Within DFT-PBE, Ga3AlP4 (space group P3m1, No. 156) is found to have a volume of 20.9 Å³/atom.
Within PET-OMat-S (machine-learned potential), Ga4PAs3 (space group P-43m) is found to have a volume of 23.1 Å³/atom.
PtNiGeSi (space group Pmc2_1, No. 26) was studied in DFT-PBE, where its volume equals 14.6 Å³/atom.
Ba2SnZrO6 (space group P4/mmm, No. 123) was studied in DFT-PBE, where its volume equals 15.1 Å³/atom.
Within DFT-PBE, Ta4C3 (space group R3m) is found to have a volume of 12.4 Å³/atom.
TaNb3S8 (space group P3m1, No. 156) was studied in GFN1-xTB (tight binding), where its volume equals 15.9 Å³/atom.
FeCoPdCu (space group Pmmm, No. 47) was studied in PET-OMat-S (machine-learned potential), where its volume equals 12.6 Å³/atom.
Experiment gives CrSb (P63/mmc) a volume of 19.88 Å³/atom (diffraction). Within DFT-r2SCAN, NiAs-type chromium monoantimonide (spin-restricted) is found to have a volume of 18.3 Å³/atom.
When Co (Fm-3m) is measured, the volume is 11.17 Å³/atom (diffraction). Within revPBE, cobalt metal (space group Fm-3m, No. 225) is found to have a volume of 11.2 Å³/atom.
Al4GaP4Sb (space group Cm, No. 8) (-4.5% (001) biaxial strain) was studied in DFT-PBE, where its volume equals 21.3 Å³/atom.
Within DFT-PBEsol, Zn2Cd3Sn3O8 (space group C2, No. 5) is found to have a volume of 14.9 Å³/atom.
Si4GeSn3 (space group P2, No. 3) was studied in GFN1-xTB (tight binding), where its volume equals 24.8 Å³/atom.
Within DFT-PBEsol, Sn2SSe (space group R-3m, No. 166) is found to have a volume of 24.9 Å³/atom.
In the lab, InSb (F-43m) shows a volume of 34.12 Å³/atom (diffraction). Within DFT-PBE, wurtzite indium monoantimonide (space group P6_3mc, No. 186) is found to have a volume of 36.5 Å³/atom.
GeSi2O6 (space group C2) (-0.75% uniaxial strain along [001]) was studied in PET-OMAD-S (machine-learned potential), where its volume equals 13.0 Å³/atom.
La2TiAl3O9 (space group Cmmm) was studied in MACE-MPA-0 (machine-learned potential), where its volume equals 10.6 Å³/atom.
MgIn2S2Se2 (space group C2, No. 5) was studied in PET-OMat-S (machine-learned potential), where its volume equals 28.0 Å³/atom.
When SnO2 (P42/mnm) is measured, the volume is 11.92 Å³/atom (diffraction). Within DFT-PBE, alpha-PbO2-type tin(IV) oxide is found to have a volume of 12.4 Å³/atom.
InGaN2 (space group P3m1, No. 156) was studied in DFT-r2SCAN, where its volume equals 13.5 Å³/atom.
Within DFT (LDA), Zn4TeO7 (space group F-43m, No. 216) is found to have a volume of 12.8 Å³/atom.
SiGe (space group P3m1) (at 2 GPa) was studied in DFT-PBE, where its volume equals 21.5 Å³/atom.
hafnium zirconate (space group P2_1/m, No. 11) was studied in SevenNet-l3i5 (machine-learned potential), where its volume equals 11.5 Å³/atom.
Within PET-OMat-S (machine-learned potential), FeCo2Ni (space group C2/m, No. 12) (+3% strain applied along the [010] axis) is found to have a volume of 11.2 Å³/atom.
MgZnO2 (space group P4/mmm, No. 123) (+3% (001) biaxial strain) was studied in PET-OMAD-S (machine-learned potential), where its volume equals 9.9 Å³/atom.